Calculated properties

DFT-PBE run on Ba2RuSnO6 in No. 225 finished: net magnetic moment μ = 0.22 Bohr magnetons per atom
DFT-PBE run on PdNi in No. 74 finished: net magnetic moment μ = 0.54 Bohr magnetons per atom
DFT-PBEsol run on MnFe6Co in No. 123, P4/mmm site ordering, fraction of unlike pairs = 0% finished: net magnetic moment μ = 2.06 Bohr magnetons per atom
r2SCAN+D3(BJ) run on Ba2OsGaO6 in No. 225 (remark: not the ground state) finished: net magnetic moment μ = 0.30 Bohr magnetons per atom
PBE+U run on NaCoInF6 in No. 150 finished: net magnetic moment μ = 0.33 Bohr magnetons per atom
DFT-PBEsol run on CoRuTa4 in No. 123 finished: net magnetic moment μ = 0.08 Bohr magnetons per atom
revPBE run on Ru3Co2NiCu2 in No. 21 finished: net magnetic moment μ = 0.37 Bohr magnetons per atom
revPBE run on Pt5CoSi2Ge in No. 38 finished: net magnetic moment μ = 0.04 Bohr magnetons per atom
DFT-PBE run on TiRuFe2O6 in No. 146 finished: net magnetic moment μ = 0.00 Bohr magnetons per atom
DFT-PBEsol run on Ni3TeO6 in No. 146, moments aligned ferromagnetically finished: net magnetic moment μ = 0.60 Bohr magnetons per atom
DFT-PBE run on BaSrMgReO6 in No. 216, under uniaxial strain of +1.5% in the [001] direction, other dimensions fixed finished: net magnetic moment μ = 0.10 Bohr magnetons per atom
PBE+U run on Li2CoCrO4 in Imma finished: net magnetic moment μ = 0.00 Bohr magnetons per atom
optB86b-vdW run on Sr2HfRuO6 in No. 87, in the Sr2TiRuO6 lattice finished: net magnetic moment μ = 0.20 Bohr magnetons per atom
DFT-PBEsol run on L12-ordered Fe3Pt, biaxial ε∥ = -2.4%, (001) plane finished: net magnetic moment μ = 2.04 Bohr magnetons per atom [measured: unstrained Fe0.75Pt0.25 (Pm-3m): saturation moment per atom = 2.15 μB]
DFT-PBE run on WCr3O8 in No. 6, -1.5% biaxial strain parallel to (001), zero out-of-plane strain (remark: doubtful: the k-mesh, or the interpolation on it, may be too coarse) finished: net magnetic moment μ = 0.62 Bohr magnetons per atom
DFT (LDA) run on Fe2PtNi in No. 47 finished: net magnetic moment μ = 1.58 Bohr magnetons per atom